Calculated properties

(0001)-oriented phenacite-type Ge₃N₄ surface, 4.6 Å thick
functional: PBEsol
ionization energy: 6.13 eV

(100)-oriented SrCa₂F₆ surface in I4/mmm, #139, 7.8 Å thick
functional: LDA
ionization energy: 7.07 eV

Sn₂Ge₂S₅Se₃, atomically thin sheet
functional: rSCAN
remark: doubtful
ionization energy: 6.18 eV

(112̄0)-oriented AgHF₂ surface in R3̄m, #166, 9.3 Å thick
functional: r²SCAN
ionization energy: 5.94 eV

rhombohedral Sb₂Se₃, atomically thin sheet, 2 ML
functional: PBE+D4
ionization energy: 5.16 eV
experiment: Sb2Se3 (orthorhombic, Pbnm setting, Pnma): ionisation energy 5.13 eV ((100) face, XPS valence band edge and secondary electron cut-off)

Pb₃SnO₄ in Pmm2, #25, atomically thin sheet, 1-layer-thick film
functional: r²SCAN
remark: doubtful
ionization energy: 5.11 eV

(112̄0)-oriented ordered Ga₀.₈Al₀.₂Sb surface in R3m, #160, 4.3 Å thick
functional: PBE0
ionization energy: 5.56 eV

(112̄0)-oriented CuPt-ordered GaP₀.₅As₀.₅ surface, 7.8 Å thick
functional: LDA
ionization energy: 5.28 eV